DFT results

r2SCAN predicts that BaBiFMg in P4/nmm, No. 129 (-1% biaxial strain in the (001) plane) has a lattice constant a of 4.620 Å, a lattice constant c of 10.02 Å, a density of 6.053 g/cm³, a mean distance to the nearest neighbour of 2.810 Å, a shortest distance from F to its first shell of neighbours of 2.682 Å and a longest distance from F to its first shell of neighbours of 2.682 Å. In the lab, unstrained BaBiFMg (LaOAgS-type (1111) tetragonal, P4/nmm) shows a = 4.636, c = 9.86 Å (293 K, powder XRD).
LDA predicts that GeSb2Se2Te2 in R-3m (+2% biaxial strain in the (10-10) plane, other dimensions held) has a density of states within about 0.2 eV of the Fermi level of 0.111 states/eV per atom, an energy relative to the unstrained cell of 8.580 meV/atom and a mean in-plane stress, positive in tension of 2.504 GPa.
BEEF-vdW predicts that C$_{4}$TiW$_{3}$ in Pmm2, No. 25 has a density of states within about 0.2 eV of the Fermi level of 0.596 states/eV per atom.
evGW0@r2SCAN predicts that Al$_{2}$InN$_{3}$ in Cmc2$_{1}$, No. 36 has a calculated band gap of 3.8 eV.
r2SCAN+rVV10 predicts that TaH in Cccm has an energy of formation of -0.2 eV/atom.
r2SCAN+rVV10+SOC gives Pt$_{3}$Se$_{10}$SnZr in P3m1, No. 156 a density of states within about 0.4 eV of the Fermi level of 0.136 states/eV per atom.
PBEsol predicts that IrTaZn in Imm2, No. 44 has a phonon-limited resistivity at 300 K of 44 μΩ cm.
PBEsol gives Eu2Rh4AsP3 in Amm2 a net moment of 1.3 μB/atom.